{"formula": "wurtzite CdS", "sg": "P63mc", "xc": "B3LYP", "bulk modulus [GPa]": 53, "observed": "bulk modulus 59 GPa"}
{"formula": "Ni3Ti-type ZrPd3", "xc": "GGA-PBE", "lattice constant c [Å]": 9.344, "observed": "a = 5.612, c = 9.232 Å (D0_24)"}
{"formula": "wolframite-type indium orthoniobate", "xc": "HSEsol", "volume [Å³ per atom]": 12, "observed": "volume 11.96 Å³/atom (diffraction)"}
{"formula": "rock-salt sodium fluoride", "sg": "No. 225", "xc": "HSEsol", "static permittivity": 5, "observed": "static permittivity 5.1 (table mostly at 300 K)"}
{"formula": "titanium(IV) bromide", "sg": "No. 205", "xc": "vdW-DF-cx", "volume [Å³ per atom]": 36, "observed": "volume 35.67 Å³/atom (diffraction)"}
{"formula": "Rb3Sb2Br9", "sg": "P-3m1", "xc": "revPBE", "energy of formation [eV per atom]": -1.2}
{"formula": "CsBiGeS4", "sg": "P21/c", "case": "on the r2SCAN+rVV10 structure", "xc": "CAM-B3LYP", "computed band gap [eV]": 5.1, "observed": "CsBiGeS4 (monoclinic): band gap 2.28 eV"}
{"formula": "molybdenum oxide dichloride", "sg": "No. 12", "xc": "revPBE", "remark": "it relaxed far from the starting structure", "lattice constant a [Å]": 17.734, "lattice constant b [Å]": 3.796, "lattice constant c [Å]": 6.628, "cell angle β [degrees]": 106.89, "observed": "a = 12.721, b = 3.755, c = 6.524 Å (monoclinic NbOCl2-type layered, on the paper's own axes)"}
{"formula": "orthorhombic YFO", "sg": "No. 62", "case": "on the r2SCAN+D3 structure", "xc": "HSE06 hybrid DFT", "remark": "on the structure from r²SCAN+D3, of the electrons alone, at long wavelengths", "refractive index": 2.23, "birefringence": 0.0497, "observed": "size of the birefringence 0.034 (single crystal, n_a - n_b, light along c, wavelengths 1100-1800 nm; later compensator data somewhat smaller, polarization rotation spectrum)"}
{"formula": "Ba2EuSbO6", "sg": "Fm-3m", "xc": "RPBE", "spin moment of Eu [μB]": 5.98}
{"formula": "antifluorite dipotassium monosulfide", "xc": "vdW-DF2", "computed band gap [eV]": 2.0}
{"formula": "Ta4AlC3", "sg": "P63/mmc", "xc": "HSE06 hybrid DFT", "lattice constant a [Å]": 3.119, "lattice constant c [Å]": 24.118, "observed": "a = 3.11, c = 24.12 Å (α (413 MAX phase))"}
{"formula": "Pb3(B3O7)(NO3)", "sg": "No. 62", "xc": "BEEF-vdW", "lattice constant a [Å]": 10.694, "lattice constant b [Å]": 8.223, "lattice constant c [Å]": 11.431, "observed": "a = 10.348, b = 7.891, c = 11.212 Å (293 K, diffraction, on the paper's own axes)"}
{"formula": "NaH", "sg": "Fm-3m", "xc": "LAK", "computed band gap [eV]": 4.6}
{"formula": "cubic rubidium trifluoromanganate", "xc": "revPBE+D3", "static permittivity": 10, "observed": "static permittivity 9.02 (300 K, from infrared reflection analysis, infrared reflectivity)"}
{"formula": "β-lithium metagallate", "xc": "r²SCAN+D4", "isotropic shear modulus [GPa]": 50.7, "isotropic Young's modulus [GPa]": 130, "isotropic Poisson's ratio": 0.279, "elastic constant C11 [GPa]": 184, "elastic constant C12 [GPa]": 75.7, "elastic constant C13 [GPa]": 58.8}
{"formula": "Rb2AgVS4", "sg": "No. 70", "xc": "r2SCAN meta-GGA", "cohesive energy [eV per atom]": 3.74}
{"formula": "Na2Ti2As2O", "sg": "No. 139", "xc": "r²SCANh", "remark": "in its own antiferromagnetic order", "net moment [μB per atom]": 0.0}
{"formula": "chromium germanium carbide MAX phase", "xc": "PBE+D3", "bulk modulus [GPa]": 204, "observed": "bulk modulus 182 GPa (MAX phase)"}
{"formula": "K2Hg3Sn2S8", "sg": "Aea2", "xc": "r²SCANh", "computed band gap [eV]": 2.3, "observed": "band gap 2.39 eV (α, orthorhombic)"}
{"formula": "AgBiP2S6", "sg": "P-1", "xc": "GGA-PBEsol", "energy of formation [eV per atom]": -0.3}
{"formula": "In(OH)3", "sg": "R-3", "xc": "revPBE+D3", "energy of formation [eV per atom]": -1.2, "observed": "In(OH)3 (Im-3): formation enthalpy -895 kJ/mol (298 K)"}
{"formula": "tetragonal Na3PS4", "sg": "P-421c", "xc": "MS2", "energy of formation [eV per atom]": -1.0}
{"formula": "rock-salt magnesium monoxide", "xc": "rVV10", "isotropic shear modulus [GPa]": 120, "isotropic Young's modulus [GPa]": 285, "isotropic Poisson's ratio": 0.188, "elastic constant C11 [GPa]": 275, "elastic constant C12 [GPa]": 91.5, "elastic constant C13 [GPa]": 91.5, "observed": "shear modulus 130 GPa (periclase, 298 K), Young's modulus 303.4 GPa (ceramic), Poisson's ratio 0.184 (rock salt, 293 K, Hill average of single-crystal constants, resonance), C11 296 GPa (periclase, single crystal), C12 96.4 GPa (rock salt, single crystal, 300 K, rectangular parallelepiped resonance)"}